DFT results

1. CaCuO2 (P4/mmm), -1.5% uniaxial strain along [110]: rMS-RPBEl DOS near E_F (about ±0.2 eV) 0.172 states/eV per atom, Fermi velocity averaged over the Fermi surface 6.901 10⁵ m/s, elastic strain energy 2.947 meV per atom, σ_uniaxial (tensile > 0) -4.637 GPa
2. Na2AgP (sodium silver phosphide) (Cmcm): GGA-PBEsol (remark: without LO-TO splitting) maximum zone-center phonon frequency (no LO-TO splitting) 322 cm^-1
3. MgYAlSi2 (magnesium yttrium aluminum silicide) (P3m1): vdW-DF3-opt1 V/N 21.0 Å3/atom
4. MnHfBr6 (manganese hafnium bromide) (R-3), using the MnPtBr6 cell parameters: GGA-PBEsol magnetic moment 0.00 μB/atom
5. Mo-Zn compound MoZn3 (Pm-3m): GGA-PBEsol calculated energy gap 0.00 eV
6. Zr-Fe-Zn compound Zr3FeZn2 (P4/mmm): GGA-PBEsol (remark: without LO-TO splitting) maximum zone-center phonon frequency (no LO-TO splitting) 226 cm^-1
7. VPt (P4/nmm): r²SCAN V/N 14.4 Å3/atom [expt.: VPt (P4/mmm): volume = 14.08 Å³/atom (diffraction)]
8. TiZrPbSe6 (titanium zirconium lead selenide) (R3): optB88-vdW calculated energy gap 0.00 eV
9. SrAgAuAl3 (P63/mmc): HSE06 incompressibility 78 GPa
10. HfNi2Cu (P4/mmm): LDA (remark: doubtful: it includes the strain energy of another functional's geometry) E_f -0.32 eV per atom
11. Sc2In2N (scandium indium nitride) (R-3m): r2SCAN+rVV10 E_f -1.10 eV per atom
12. Nb3RuCN2 (Imm2): HISS V/N 11.4 Å3/atom
13. SnSTe (I212121), ε_[100] = -2%, uniaxial: PBEsol+D3 (remark: doubtful: it relaxed to a cell whose proportions differ from the given one's by over 8%) elastic strain energy 1.110 meV per atom, σ_uniaxial (tensile > 0) -0.563 GPa
14. B1 GaN, ε_[001] = -2%, uniaxial: PBEsol on HSE06 bands + SOC isotropic average of the electron mobility at T = 300 K 754.9 cm2/V·s, electron mobility along the stress direction at 300 K 483.3 cm2/V·s, average electron mobility perpendicular to the stress at 300 K 890.7 cm2/V·s, directionally averaged hole mobility at 300 K 82.31 cm2/V·s, longitudinal hole mobility μ_h (along the stress, T = 300 K) 103.2 cm2/V·s, mean hole mobility transverse to the applied stress at 300 K 71.89 cm2/V·s [expt.: unstrained GaN (2H, P63mc): electron mobility = 900 cm²/(V s); unstrained GaN (wurtzite, P63mc): hole mobility = 30 cm²/(V s) (300 K)]
15. Ga4NAs2Bi (I-42m): PET-OMat-S (machine-learned potential) elastic stiffness constant C44 52.53 GPa, Poisson's ratio (Voigt–Reuss–Hill average) 0.251, longitudinal wave velocity of the polycrystalline aggregate 4.363 km/s, S-wave velocity of the polycrystalline material 2.515 km/s, Debye temperature from elastic wave velocities 297.8 K
16. Ac2AlInTe4 (Pm): GGA-PBEsol incompressibility 48 GPa
17. K2MnH5 (potassium manganese hydride) (P4/mmm): WC (remark: not the ground state) DOS near E_F (about ±0.4 eV) 0.454 states/eV per atom, maximum local spin moment 2.480 μB
18. AsNO (P-4), on the lattice of PNO: r²SCAN mean bond length between the As site and its 4 nearest neighbours 1.745 Å
19. CaNiLiGa (R3m), on the lattice of SrNiLiGa: M11-L calculated energy gap 0.00 eV
20. ZnCd2HgS4 (P-42m): WC V/N 23.4 Å3/atom
21. Sr4ZrPb3O12 (strontium zirconium lead oxide) (P-1), -1.6% isotropic strain within the (010) plane: HISS calculated energy gap 2.92 eV
22. Ga2Al4PNAs4 (Cm): r²SCAN (remark: doubtful) harmonic average of the effective mass of holes over crystal directions 0.247 m₀
23. BeCd2Hg3Te6 (beryllium cadmium mercury telluride) (P3m1): LDA (remark: doubtful: it includes the strain energy of another functional's geometry) E_f -0.16 eV per atom
24. Sc4In3N7 (scandium indium nitride) (R3m): GGA-PBEsol harmonic average of the effective mass of holes over crystal directions 0.411 m₀, VRH shear modulus G 123.0 GPa, Hill-averaged Young's modulus 306.0 GPa, elastic stiffness constant C11 391.3 GPa, elastic stiffness constant C12 112.0 GPa
25. GaAl3PN2As (Pm): GGA-PBEsol V/N 15.3 Å3/atom
26. GaAlAsBi (P3m1): GGA-PBEsol V/N 27.0 Å3/atom
27. Sn2SiGe3 (Cm): HSE06 calculated energy gap 0.37 eV
28. Y-Cu-Ag-Zn compound YCuAg3Zn2 (Fmm2): r²SCAN DOS near E_F (about ±0.4 eV) 0.414 states/eV per atom, maximum phonon frequency at Γ (simulation cell) 218.1 cm^-1, ΔE_mix vs. I4/mmm YCu4Zn2 and I4/mmm YAg4Zn2 17.39 meV per atom
29. ZnInAlSe2S2 (C2): LDA V/N 22.9 Å3/atom
30. Ta-Au compound TaAu5 (P4/mmm): r2SCAN+SOC V/N 17.3 Å3/atom
31. Sn3Pb2SeTe4 (C2/m): PET-OMat-S (machine-learned potential) E_f -0.37 eV per atom
32. Ca3Mg2Cu2As4 (calcium magnesium copper arsenide) (P-3m1), using the Sr3Mg2Cu2As4 cell parameters: HSE06 calculated smallest valence-to-conduction band gap at the same k-point 0.918 eV